Computed values

formula, symmetry, functional, mean atomic volume [Å^3/atom], observed
MgCdSSe, "P3m1, #156", TPSSh, 26.0, -
YLuZr, P3m1, DFT (PBEsol), 26.3, -
lanthanum scandate, "R3c, #161", r2SCAN+D3(BJ), 13.2, LaScO3 (Pnma): volume = 13.31 Å³/atom (diffraction)
AlPS₂TeSe, "P1, #1", SCAN+rVV10, 25.9, -
ScInZn₂Rh₂O₈, "C2/m, #12", r2SCAN+rVV10, 11.5, -
AuGeAs2, C2/m, DFT (PBEsol), 19.5, -
MgCdHgZnTe₄, "Pm, #6", DFT (PBEsol), 32.4, -
Ca₂Rh₃Sb, "R3̄m, #166", BLYP, 20.6, -
Zr2N, P42/mnm, HSE06 hybrid DFT, 15.9, -
ZrTa, "P4/nmm, #129", SOGGA, 19.8, -
NaGaGeSe₂S₂, "C2, #5", SCAN, 25.7, -
Ag₂SiS₃, "Cmc2₁, #36", DFT-LDA, 19.9, -